First-principles data

HSE06 run on Cl6Cs2FeNa double perovskite in No. 225, shear strain of +1.5% between the [001] and [110] directions finished: calculated VBM–CBM gap = 3.11 eV [measured: Cl6Cs2FeNa (Fm-3m): optical gap 2.1 eV (roughly, at room temperature, by optical absorption and photoluminescence, on a single crystal)]
PBEsol run on Ge2N2O in No. 36 finished: calculated VBM–CBM gap = 2.76 eV
HSE06 run on Ca2Ni2Zn in No. 12 finished: calculated VBM–CBM gap = 0.00 eV
r²SCAN run on LiNbOsSi in No. 216 finished: calculated VBM–CBM gap = 0.38 eV
HSE06 run on hexagonal Na3Sb in P63/mmc, at 8 GPa finished: calculated VBM–CBM gap = 1.76 eV [measured: Na3Sb (hexagonal, Na3As type, P63/mmc): band gap 1.1 eV (n-type)]
HSEsol run on Cd5Mg in No. 189 finished: calculated VBM–CBM gap = 0.00 eV
MS-PBEl run on GeLa2MgO6 in No. 148 finished: calculated VBM–CBM gap = 4.83 eV
BEEF-vdW run on Ge2LaPdZn in No. 119, +2% (110) biaxial strain finished: calculated VBM–CBM gap = 0.00 eV
HLE17 run on CaF6Ni in No. 148 finished: calculated VBM–CBM gap = 1.98 eV
LDA run on As2GeTe4 in No. 166, -1.2% (0001) biaxial strain finished: calculated VBM–CBM gap = 0.28 eV
HSE06 run on Au2CdSiSe2Te2 in Fmm2 finished: calculated VBM–CBM gap = 0.33 eV
HSE06 run on CoO3Sn in No. 148 finished: calculated VBM–CBM gap = 2.67 eV
r²SCAN run on CuGaPdRu in No. 47 finished: calculated VBM–CBM gap = 0.00 eV
r²SCAN run on Al2MoW in No. 99 finished: calculated VBM–CBM gap = 0.00 eV
DSH run on NaCl-type SeSr, -3.6% (001) biaxial strain finished: calculated VBM–CBM gap = 3.50 eV [measured: unstrained SeSr (NaCl type, Fm-3m): optical gap 3.73 eV (300 K, absorption edge)]
LDA run on O2Te in No. 46 finished: calculated VBM–CBM gap = 2.55 eV [measured: O2Te (amorphous): optical gap 3.44 eV]